DFT-PBEsol gives Fe2PdPt3Ni2 in Cmmm a magnetic moment per atom of 1.15 μB/atom.

DFT (r2SCAN) gives Ru2CoSn in P4/mmm a magnetic moment per atom of 0.99 μB/atom.

DFT (r2SCAN) predicts that Y2TiCrO7 in Cmc21 has a magnetic moment per atom of 0.00 μB/atom.

DFT (r2SCAN) gives MnHg2Te3 in Cm (+4.5% shear strain between [010] and [001]) a magnetic moment per atom of 0.00 μB/atom.

DFT-PBEsol predicts that FePtNi6 in P4/mmm (+1.5% biaxial strain in the (001) plane) has a magnetic moment per atom of 0.84 μB/atom.

PBE+U predicts that VTaO4 in Cmc21 has a magnetic moment per atom of 0.00 μB/atom.

DFT-PBE predicts that HfTiV2O8 in Cmm2 (+2.4% uniaxial strain along [100], other dimensions held) has a magnetic moment per atom of 0.17 μB/atom.

DFT (r2SCAN) predicts that awaruite (FeNi3) has a magnetic moment per atom of 1.30 μB/atom. As measured, FeNi3 (Pm-3m) has a saturation moment per atom of 1.183 μB (magnetic induction).